Computed values

## LaGa2 (P6/mmm), biaxial ε∥ = +1.5%, (0001) plane
AM05 results
atomic volume: 23.5 Å³/atom
experiment: unstrained LaGa2 (P6/mmm): volume = 23.71 Å³/atom (diffraction)